DFT results

formula & space group & case & theory & result & measured \\
\hline
zinc-blende ZnS & F-43m & - & PBEsol, Reuss's bound at 300 K & Reuss-averaged bulk modulus at 300 K (PBEsol) 76.5 GPa & bulk modulus = 77 GPa (zincblende) \\
LaBN₂ & R3̄m & - & r2SCAN & formation energy per atom -1.47 eV/atom & - \\
LiRaF₃ & Pm3̄m & - & r2SCAN & cell volume per atom 13.5 Å³ per atom & - \\
silver zinc phosphate (AgZnPO₄) & I4̄ & - & PBEsol & cell volume per atom 13.5 Å³ per atom & AgZnPO4 (P21/c): volume = 14.08 Å³/atom (296 K, diffraction) \\
Ca₃MgSi₂ & P2₁/m & - & r²SCAN+rVV10, averaged at 300 K & avg. mh* 0.44 mₑ & - \\
CoSn₃PO₄ & R3m & - & r²SCAN+rVV10 & cell volume per atom 14.2 Å³ per atom & - \\
ScMg₂CSb & P4/mmm & - & LAK & cell volume per atom 17.9 Å³ per atom & - \\
Tm2PtO2Se2Cl2 & P-3m1 & - & vdW-DF-cx & formation energy per atom -2.33 eV/atom & - \\
B₃AsSe₆ & R3̄ & - & r2SCAN & cell volume per atom 30.3 Å³ per atom & - \\
ordered Rb₀.₅Li₀.₅Cl & P3₁21 & - & r2SCAN & ion-clamped dielectric constant 2.23; lowest zone-center optical phonon frequency 56 1/cm; wavenumber of the highest vibrational mode at the Brillouin zone center with TO–LO splitting 428 1/cm; mean polar phonon frequency 98 1/cm & - \\
BaAl₂O(BO₃)₂ & R32 & - & a calculation of effective masses (r²SCAN on HSE06's structure, without spin-orbit coupling) & mh* along the lightest direction 4.31 mₑ; highest hole effective mass in any crystal direction 13.47 mₑ; splitting between the top two valence bands at the VBM 0.18 eV; closest approach in energy of the next band to the lowest conduction band in the vicinity of the CBM 1.47 eV; smallest energy separation to the next band among states near the valence band maximum 0.00 eV & - \\
lithium orthomolybdate (Li₂MoO₄) & I4̄ & - & r2SCAN & cell volume per atom 13.3 Å³ per atom & Li2MoO4 (R-3): volume = 13.49 Å³/atom (150 K, diffraction) \\
ZrOSe & P2₁3 & - & DD-r²SCANH with spin-orbit coupling & bandgap difference (lowest direct − fundamental, DD-r2SCANH) 0.67 eV & - \\
ScIr₂P₂ & P3̄m1 & - & PBEsol, at 300 K with vibrations & V(300 K) from PBEsol including phonons 15.82 Å³ per atom & - \\
RhGa3 & P42/mnm & - & r²SCAN+D4, from the Fermi surface & mean plasma energy ħω_p 1.76 eV & - \\
Rb₂PdPt₂Te₄ & Fmmm & - & r²SCAN+rVV10 & formation energy per atom -0.68 eV/atom & - \\
Ba₂Pt₃O₈ & R3̄m & - & r2SCAN & density ρ 8.10 g/cm³; ΔE vs. competing phases 60 meV atom⁻¹; cohesive energy 4.79 eV/atom & - \\
ZnBN & P6̄m2 & - & r²SCAN+rVV10 & lowest plasma energy Ep over electric-field directions 3.20 eV; planar-surface αs 48 %; localised surface plasmon Q factor (−ε1/ε2) for 633 nm light 0.00; R(633 nm) 4 % & - \\
Ga₃O₃(AsO₄) & R3m & - & HSE06 & computed Eg^dir 4.74 eV; density ρ 5.16 g/cm³; ΔE vs. competing phases 25 meV atom⁻¹ & - \\
Li₇Pb₅ & P4/mmm & - & r2SCAN & magnetic moment per atom 0.00 μ_B/atom & - \\
rock-salt lanthanum monophosphide & Fm3̄m & temperature: 300 & a constant relaxation time in r²SCAN with spin-orbit coupling & undoped Seebeck coefficient at 300 K -110 uV/K & - \\
ScPt₂Ga & P6₃/mmc & - & PBEsol & electrical resistivity at 300 K 25.7 μΩ·cm & - \\
W2KrS4 & P-6m2 & - & r²SCAN+rVV10 & density ρ 5.67 g/cm³; ΔE vs. competing phases 32 meV atom⁻¹; cohesive energy 4.93 eV/atom & - \\
Li₃NiNCl & Pmmm & - & r2SCAN & magnetic moment per atom 0.00 μ_B/atom & - \\